DFT results

According to GGA-PBE, Li16Ta2N8O in R-3 has a V/N of 9.7 Å3/atom.
According to PET-OMAD-S (machine-learned potential), 3R-CuRhO2 ((0001) biaxial strain, ε∥ = +3.6%, ε⊥ = 0) (remark: without LO-TO splitting) has a highest phonon wavenumber at q = 0 (without LO–TO splitting) of 634 cm-1.
At the PBE+D3(BJ) level, InAuP2O6 in C2 shows a theoretical band gap of 0.35 eV.
At the r²SCAN level, Li7TaAs4 in C2/c shows an E_f of -0.84 eV atom⁻¹.
According to GGA-PBEsol, PdAg2ZnAl4 in Amm2 (-0.8% (010) biaxial strain) has a V/N of 15.7 Å3/atom.
At the r²SCAN level, TaNbMo3 in R3m (+3.6% axial strain along [1-100] at fixed cross-section) shows an electronic density of states near the Fermi level (within about 0.2 eV) of 0.493 states/eV per atom, an E_strain of 22.28 meV atom⁻¹ and a uniaxial stress (tension positive) of 11.80 GPa.
According to PBE+D3(BJ), ZrCl4 in P2/c (-2.4% biaxial strain in the (001) plane) has an a-axis lattice constant of 6.174 Å, a unit cell dimension b of 7.229 Å, a c-axis lattice parameter of 6.231 Å, a theoretical density of 2.901 g/cm^3, a mean NN distance of 2.394 Å and a minimum first-shell distance around Zr of 2.324 Å. Experimentally, ZrCl4 (P2/c) has a = 6.361, b = 7.407, c = 6.256 Å (X-ray diffraction, on the paper's own axes). Experimentally, unstrained ZrCl4 (monoclinic, P2/c) has a density of 2.803 g/cm³ (288 K).
At the GGA-PBE level, CaCdZnS3 in P3m1 ((0001) biaxial strain, ε∥ = +2%, ε⊥ = 0) shows an E_strain of 5.948 meV atom⁻¹ and an average in-plane normal stress (+ tensile, − compressive) of 1.977 GPa.
According to PET-OMat-S (machine-learned potential), K2Hg3Si2S8 in C2 (remark: without LO-TO splitting) has a highest phonon wavenumber at q = 0 (without LO–TO splitting) of 524 cm-1.
According to GGA-PBE, CdMn3Te4 in P-3m1 (at 1.5 GPa) has an a-axis lattice constant of 4.125 Å, a c-axis lattice parameter of 13.15 Å, a theoretical density of 6.751 g/cm^3 and a mean NN distance of 2.874 Å.
At the GGA-PBEsol level, InVO4 in Cmmm shows an E_f of -1.95 eV atom⁻¹.
According to MACE-MPA-0 (machine-learned potential), Ga3P2Sb in P3m1 has a V/N of 23.6 Å3/atom.
According to PET-OMAD-S (machine-learned potential), Hf2ZrMoN4 in P-6m2 (P-6m2 chemical order, 0% hetero-pairs) has a total energy with respect to the P3m1-ordered phase of -0.047 meV atom⁻¹.
At the LDA level, HfTiOs2As2 in Amm2 (+1% biaxial strain in the (100) plane) (remark: doubtful: the average over energy may be far from the value at the Fermi level itself, and can even change the other way) shows an electronic density of states near the Fermi level (within about 0.4 eV) of 0.595 states/eV per atom.
According to GGA-PBEsol, W3MoO12 in Pmm2 (-3% biaxial strain in the (001) plane) (remark: doubtful: the gap is so narrow that the bands may be inverted) has a CBM effective mass of 0.23 m0.
According to PET-OMAD-S (machine-learned potential), Sn2MgIn in Fm-3m has an elastic stiffness constant C11 of 33.42 GPa, an elastic stiffness constant C12 of 52.67 GPa and an elastic stiffness constant C44 of 11.08 GPa.